DFT results

| Formula | Space group | System | experimental value | Method | Remark | Bulk modulus [GPa] |
|---|---|---|---|---|---|---|
| fcc Cu | - | - | bulk modulus 140 GPa (293 K, soft) | vdW-DF3-opt2 | - | 150 |
| pyrochlore Y₂Ti₂O₇ | - | - | bulk modulus 170.7 GPa (single crystal, resonant ultrasound spectroscopy) | MS2 | - | 201 |
| corundum-type Ti₂O₃ | #167 | - | bulk modulus 206 GPa (powder, synchrotron X-ray diffraction in a diamond anvil cell) | r2SCAN+U | - | 180 |
| K₂SO₄ | #62 | - | - | PBE+D3 | - | 32 |
| scheelite-type BaWO₄ | #88 | - | bulk modulus 57 GPa | r2SCAN+D4 | - | 66 |
| ZrB12 | Fm-3m | on the r2SCAN structure | bulk modulus 234 GPa (from elastic constants measured at low temperature) | RPA | - | 236 |
| PbBi₂S₄ | #62 | - | bulk modulus 51 GPa (galenobismutite, single crystal, third-order Birch-Murnaghan fit to 20.9 GPa, X-ray diffraction under pressure) | RPBE | it relaxed far from the starting structure | 19 |
| LuNi₂B₂C | #139 | - | - | LDA | - | 223 |
| half-Heusler ZrCoSb | - | - | bulk modulus 135 GPa | vdW-DF-cx | - | 149 |
| spinel Sn₃N₄ | #227 | on the r2SCAN structure | bulk modulus 158 GPa (powder, high-pressure X-ray diffraction in argon) | RPA | - | 196 |
| filled skutterudite CeFe₄P₁₂ | #204 | - | bulk modulus 162 GPa (filled skutterudite, high-pressure X-ray diffraction) | rVV10 | - | 144 |
| wolframite-type ZnWO₄ | - | - | bulk modulus 145 GPa (wolframite) | AM05 | - | 146 |
| stibnite Sb₂S₃ | #62 | - | bulk modulus 27.2 GPa (300 K, synchrotron powder XRD) | r2SCAN+D3, Reuss's bound, as under hydrostatic pressure | - | 25 |
| Eu | #229 | - | Eu (bcc, Im-3m): bulk modulus 8.3 GPa (300 K) | r2SCAN0 | - | 13 |
| CeS | #225 | - | bulk modulus 82 GPa (powder, isothermal, static compression) | BLYP | - | 62 |
| perovskite KCoF₃ | #221 | - | bulk modulus 76.49 GPa (perovskite, 298 K, isothermal, ultrasonic pulse) | PET-OMat, Reuss's bound at 300 K, on a structure that the potential relaxed and DFT didn't | - | 64 |
| PbFeO(BO3) | Pnma | - | - | LDA, Reuss's bound, as under hydrostatic pressure | - | 119 |
| AlB2-type MgB2 | P6/mmm | - | bulk modulus 142.5 GPa (ceramic, resonant ultrasound spectroscopy) | B3LYP | - | 148 |
| dwornikite (NiSO₄·H₂O) | - | - | bulk modulus 60 GPa (monoclinic kieserite type (alpha), high-pressure crystallography) | HSE06 | - | 64 |
| A15 V₃Ge | - | - | bulk modulus 176.7 GPa (A15, 4 K, adiabatic) | optB88-vdW | - | 186 |
| rock-salt RbBr | Fm-3m | - | bulk modulus 13.13 GPa (rock salt, single crystal, 295 K, isothermal, from single-crystal constants, ultrasonic pulse) | LDA | - | 18 |
| B1 CaTe | - | - | bulk modulus 42 GPa (rock-salt) | r2SCAN+rVV10, Reuss's bound at 300 K | - | 40 |
| rock salt NaBr | #225 | on the r2SCAN+rVV10 structure | bulk modulus 19.9 GPa (rocksalt, 293 K) | AFQMC, under hydrostatic pressure | in a supercell of 8 atoms, carried to the infinite crystal by the RPA | 22 |
| CaPtO₃ | #63 | - | - | r2SCAN+D3 | - | 175 |
| rock-salt EuSe | Fm-3m | - | bulk modulus 52 GPa (cubic) | LAK | - | 38 |
| YbAs | #225 | - | bulk modulus 85 GPa (295 K, synchrotron powder X-ray diffraction under pressure) | BEEF-vdW | - | 52 |
| B2 CoAl | - | - | bulk modulus 162 GPa | AM05 | - | 195 |
| perovskite KNiF₃ | #221 | - | bulk modulus 85.07 GPa (perovskite, 298 K, adiabatic, ultrasonic pulse) | PBE+U | - | 71 |
| Ca₃Cr₂Si₃O₁₂ | #230 | - | bulk modulus 164.2 GPa (polycrystal, 300 K, X-ray compression) | r2SCAN+D3 | - | 165 |
| cubic BaTiO3 | Pm-3m | - | bulk modulus 200 GPa (cubic perovskite) | revTPSS | - | 175 |
| powellite (CaMoO₄) | - | - | bulk modulus 82 GPa (high-pressure X-ray diffraction) | PBEsol | - | 82 |
| chalcopyrite AgGaS2 | I-42d | - | bulk modulus 67 GPa (chalcopyrite) | rVV10 | - | 62 |